First-principles data

compound; space group; theory; result; measured
K2NiI6; P4/mnc; r2SCAN+rVV10; "highest magnetic moment on any atom 0.92 μ_B; volume magnetization μ0M 0.07 T"; -
HfFe6Al6; C2/m; DFT-r2SCAN; "highest magnetic moment on any atom 2.48 μ_B; volume magnetization μ0M 0.83 T; abs((N_↑ − N_↓)/(N_↑ + N_↓)) at EF 4 %; energy of the lowest non-ferromagnetic order relative to the ferromagnetic state 59 meV per magnetic atom"; -
lithium manganese(III) oxide; P21/c; DFT-r2SCAN; "highest magnetic moment on any atom 3.21 μ_B; volume magnetization μ0M 0.00 T; energy of the lowest non-ferromagnetic order relative to the ferromagnetic state -45 meV per magnetic atom"; LiMnO2 (Pmmn): ordered moment = 3.69 μB (for Mn, at 11 K, by neutron diffraction, on a powder)
W2Mn2FeB5; Cmcm; DFT-r2SCAN; "highest magnetic moment on any atom 2.61 μ_B; volume magnetization μ0M 0.92 T; abs((N_↑ − N_↓)/(N_↑ + N_↓)) at EF 18 %; energy of the lowest non-ferromagnetic order relative to the ferromagnetic state 10.5 meV per magnetic atom"; -